First-principles data

crystal  symmetry  case  functional  remark  result  experiment
cubic perovskite AlLaO3  -  -  MS2  -  volume 10.7 Å³ per atom  volume = 11.08 Å³/atom (diffraction)
ZnCu  P4/mmm  -  PBE+D3(BJ)  doubtful: it includes the strain energy of another functional's geometry  formation enthalpy -0.10 eV/atom  ZnCu (Pm-3m): formation enthalpy = -23.9 kJ/mol, or -0.124 eV/atom
TiTa  Cmmm  -0.8% uniaxial strain along [100]  EAM (force field)  -  ΔE vs. the undeformed cell 0.235 meV atom⁻¹; uniaxial stress σ (positive in tension) -0.521 GPa  -
In4NI  P3m1  -  rev-vdW-DF2  -  ρ_calc 6.744 g/cc; mean NN distance 2.849 Å; lattice parameter a 3.634 Å; unit-cell parameter c 25.85 Å; In-site bond distance averaged over the first neighbor shell 2.999 Å  -
ZnS  P3m1  -  Stillinger-Weber (force field)  -  volume 19.7 Å³ per atom  ZnS (4-layer polytype, P63mc): volume = 19.81 Å³/atom (diffraction)
Ge3C  P63mc  -  GFN1-xTB (tight binding)  -  B_0 93 GPa  -
CuNiPtMo9  P4mm  biaxially strained by +2.4% in the (001) plane  r2SCAN  -  electronic DOS in a window of about ±0.4 eV centered on the Fermi energy 0.773 states/eV per atom; ΔE vs. the undeformed cell 7.450 meV atom⁻¹; mean biaxial stress (tension positive) 3.138 GPa  -
TaNbP2  Imm2  +1% uniaxial strain along [010]  PBEsol  without LO-TO splitting  highest optical phonon frequency at Γ 399 cm⁻¹  -
Pb2SnSeTe2  P3m1  -  r²SCAN+rVV10  doubtful  hole conductivity effective mass (directional harmonic mean) 0.093 mₑ  -
MnSiN2  Pna21  biaxially strained by +1.2% in the (001) plane  PBEsol  -  lattice parameter a 5.223 Å; cell parameter along the b axis 6.409 Å; unit-cell parameter c 5.033 Å; ρ_calc 4.377 g/cc; mean NN distance 1.826 Å; shortest center-to-vertex distance in the Mn coordination polyhedron 2.060 Å  MnSiN2 (Pna21): a = 5.248, b = 6.511, c = 5.07 Å (diffraction, on the paper's own axes); unstrained MnSiN2 (β-NaFeO2 type, Pna21): density = 4.22 g/cm³ (directly measured, not X-ray)
Ga5NiLu3  P-62m  uniaxial strain ε = +1% along [0001]  LDA  -  electronic DOS in a window of about ±0.2 eV centered on the Fermi energy 0.275 states/eV per atom  -
AlGa2As2Sb  Cm  -  PBE  -  lattice parameter a 13.83 Å; cell parameter along the b axis 4.174 Å; unit-cell parameter c 5.899 Å; ρ_calc 4.718 g/cc; mean NN distance 2.518 Å; β (conventional cell) 115.1 degrees  -
A-type La2O3  -  (0001) in-plane biaxial strain of +3%, no out-of-plane cell relaxation  r2SCAN  -  hole conductivity effective mass (directional harmonic mean) 1.808 mₑ  -
half-Heusler BiPtY  -  uniaxial strain ε = +0.8% along [001]  PW91  -  lowest ω_opt(Γ) (< 0 if imaginary) 106.6 cm⁻¹  -
B2 MnNi  Pm-3m  -  SevenNet-l3i5 (machine-learned potential)  -  VRH shear modulus G 63.99 GPa; VRH Young's modulus 170.3 GPa; C11 206.5 GPa; C12 148.0 GPa; C44 107.2 GPa; Poisson's ratio (Hill) 0.331  -
Ti2Pb3C3Sn2  R3m  -  PBEsol  -  electronic DOS in a window of about ±0.2 eV centered on the Fermi energy 0.609 states/eV per atom; spin polarization around the Fermi energy 18.17 %; largest on-site spin moment 1.864 Bohr magnetons  -
Al2ScGaO6  I-42m  -  MACE-MPA-0 (machine-learned potential)  -  formation enthalpy -2.68 eV/atom  -
Li2ClBr  P3m1  +1% biaxial strain in the (0001) plane  PBEsol  without LO-TO splitting  highest optical phonon frequency at Γ 360 cm⁻¹  -
Al4PN2Sb  P3m1  -  PBEsol  -  electronic DOS in a window of about ±0.2 eV centered on the Fermi energy 0.202 states/eV per atom  -
V3Ba2KO10  P4/mmm  -  PBE+U  -  magnetic moment per atom 0.00 μ_B/atom  -
2H-WSe2  -  -  MACE-MPA-0+D3(BJ) (machine-learned potential)  -  lowest ω_opt(Γ) (< 0 if imaginary) 22.48 cm⁻¹  -
Ni2CuSn  P-6m2  -  r2SCAN  -  electronic DOS in a window of about ±0.2 eV centered on the Fermi energy 0.519 states/eV per atom  -
ZrHfO4  Cmmm  uniaxial strain ε = -0.8% along [001]  PBEsol  -  ΔE vs. the undeformed cell 0.986 meV atom⁻¹; uniaxial stress σ (positive in tension) -3.035 GPa  -
Ga3In5Se8  P3m1  [0001], [1-100] shear strain component = +3.6%  rev-vdW-DF2  doubtful: the gap is so narrow that the bands may be crossed or inverted  computed band-gap energy 0.14 eV  -
CoRuTa2  P4/mmm  -  optB86b-vdW  not the ground state  electronic DOS in a window of about ±0.2 eV centered on the Fermi energy 1.167 states/eV per atom; mean carrier speed at the Fermi energy 2.774 10⁵ m/s; spin polarization around the Fermi energy -13.96 %; largest on-site spin moment 0.846 Bohr magnetons  -
ScGaO3  R3  -  PET-MAD-S 1.6 (machine-learned potential)  -  volume 11.1 Å³ per atom  -
Hf2PbSnO6  Amm2  -  SevenNet-0+D3(BJ) (machine-learned potential)  without LO-TO splitting  highest optical phonon frequency at Γ 704 cm⁻¹  -
NbSe2  -  sheet  PBEsol  -  E_vac − E_F 5.60 eV  -
Pb3Na  Pm-3m  -  MACE-MPA-0 (machine-learned potential)  -  longitudinal wave velocity of the polycrystalline aggregate 2.351 km/s; polycrystalline shear wave velocity 1.163 km/s; Θ_D (elastic) 125.3 K  -
natisite-type TiLi2GeO5  -  under 5 GPa  PBEsol  -  lattice parameter a 6.582 Å; unit-cell parameter c 4.241 Å; ρ_calc 3.875 g/cc; mean NN distance 1.792 Å; shortest center-to-vertex distance in the Ge coordination polyhedron 1.745 Å; distance from germanium to the furthest atom in its first coordination sphere 1.745 Å  TiLi2GeO5 (P4/nmm) at ambient pressure: a = 6.611, c = 4.437 Å (X-ray powder diffraction)
TiSrO3  P63/mmc  biaxially strained by +1.2% in the (0001) plane  PBEsol  -  volume 12.4 Å³ per atom  unstrained TiSrO3 (Pm-3m): volume = 11.85 Å³/atom (diffraction)
Zn3SSe2  I-4m2  -3% strain along the [001] axis, no transverse cell relaxation  PBE0@PBE  -  computed direct gap E_g,dir 3.444 eV  -